First-principles data

The (100) facet of rammelsbergite (NiAs2) [Pnnm] (11.7 Å slab) was studied in LDA, where its average nearest-neighbor distance equals 2.273 Å, its vertical distance between the film's topmost and bottommost nuclei equals 11.12 Å and its separation of the closest pair of atoms equals 2.222 Å.

Within PBEsol, a neutral Nb vacancy in NbSiC2 [P63mc] (32-atom cell) is found to have a N(E) within ~0.4 eV of EF of 0.278 states/eV per atom.

Within PBEsol, ScCsBr2Cl [P4/mmm] is found to have an incompressibility of 34 GPa.

A neutral niobium vacancy defect (3-fold site) in AlNb3C2 [P63/mmc] (48-atom supercell, referenced to the pure elements) was studied in PET-OMAD-S (machine-learned potential), where its formation enthalpy equals 3.83 eV.

Within PBEsol, the (010) surface of CoNiB [Ima2] (7.4 Å film) is found to have a N(E) within ~0.2 eV of EF of 0.977 states/eV per atom, a spin polarization near the Fermi level of -25.39 % and a highest spin magnetic moment among all atomic sites of 1.304 μB.

NiFe5 [Cmmm] was studied in PBE, where its a-axis lattice constant equals 4.032 Å, its lattice parameter b equals 8.621 Å, its cell parameter along the c axis equals 4.034 Å, its crystal density equals 8.002 g/cm3, its average nearest-neighbor distance equals 2.472 Å and its separation of the closest pair of atoms equals 2.467 Å.

Within PBE, a sheet of NbScPS2 [R3m] (2 monolayers) is found to have a N(E) within ~0.2 eV of EF of 0.439 states/eV per atom.

As measured, SnPb2Se3 (alloy, Fm-3m) has a band gap of 0.1 eV (film, doped, 2 K, infrared Landau-level magneto-spectroscopy). Within HSE06, SnPb2Se3 [Immm] is found to have a calculated Eg of 0.32 eV.

Magnesium substituting for indium (site 2 of 2) in ordered In0.75Ga0.25P [Pmm2] ((001)-oriented, in-plane biaxial strain of +1.5%, 1 of 12 sites doped) was studied in PBEsol, where its ΔE_sub equals 0.09 eV.

Within HSE06, phosphorus substituting for selenium in Sn2SeO3 [R-3m] (1 in every 4 substituted) is found to have a calculated HOMO-LUMO energy gap ΔEHL of 1.131 eV, a total spin magnetic moment of the cell of 1 μB and a highest spin magnetic moment among all atomic sites of 0.337 μB.

A sheet of ZrSeTe (with -2% equibiaxial strain applied in the sheet plane) was studied in PBEsol, where its work function φ equals 4.98 eV.

A sheet of BiSbTe3 was studied in PBEsol, where its electron affinity equals 4.37 eV.